Computed values

Formula	Space group	Case	measured	Theory	Remark	Result
orthorhombic BaBiO2I	Cmcm, no. 63	-	-	HSE06	-	calculated smallest direct gap 4.310 eV
cubic LiAg7	Fm-3m, no. 225	-	-	PET-OMAD-S (machine-learned potential)	without LO-TO splitting	highest zone-center phonon 295 cm-1
tetragonal Ca3BN3	P4/mmm, no. 123	uniaxially strained by +2.25% along [100], zero transverse strain	-	PBEsol	-	energy relative to the unstrained cell 3.620 meV/atom; uniaxial stress, positive in tension 3.720 GPa
trigonal GaAlNP	P3m1, no. 156	+2% (0001) biaxial strain	-	LDA	-	energy relative to the unstrained cell 9.000 meV/atom; mean in-plane stress, positive in tension 4.808 GPa
monoclinic dicalcium silicate	P21/c, no. 14	uniaxial [100] strain of -3%	-	PBEsol	-	energy relative to the unstrained cell 4.482 meV/atom; uniaxial stress, positive in tension -3.359 GPa
trigonal Co2RuSi6	P-3m1, no. 164	-	-	PBE	-	formation energy -0.40 eV/atom
monoclinic Al3As2Sb	Cm, no. 8	-	-	SevenNet-0 (machine-learned potential)	-	formation energy -0.38 eV/atom
monoclinic sodium ferrite	C2/m, no. 12	+0.8% (100) biaxial strain	-	SevenNet-l3i5 (machine-learned potential)	-	energy relative to the unstrained cell 0.894 meV/atom; mean in-plane stress, positive in tension 1.593 GPa
antimony	-	2D sheet	-	LDA	doubtful: differences from other cells or methods may come from unequal k-meshes, smearings or other settings	mean in-plane Young's modulus of the sheet 37.90 N/m
Sn5Si3	P3m1	-	-	GFN1-xTB (tight binding)	-	bulk modulus 47 GPa
zinc blende indium nitride	-	-	InN (P63mc): volume 15.39 Å³/atom (diffraction)	TPSS	-	volume 16.0 Å³/atom
BN	P-6m2	-	-	PET-MAD-S 1.6 (machine-learned potential)	doubtful: it includes the strain energy of another functional's geometry	energy relative to the P63/mmc structure -6.50 meV/atom
tetragonal yttrium oxyiodide	P4/nmm, no. 129	-	-	optB88-vdW	-	hole mass (harmonic mean over directions) 0.664 m_e
hexagonal Ba5SrMn6O18	P-6m2, no. 187	-	-	r2SCAN	-	largest spin moment on one atom 2.780 μB
monoclinic lithium iridate	C2/m, no. 12	uniaxial [001] strain of +1%	-	HSE06@PBE	doubtful: the step to a band edge, which was taken from another method's bands, may not hold here	calculated band gap 1.69 eV
Pd3NiSi8	Cmmm	-	-	LDA	doubtful	lattice constant b 11.53 Å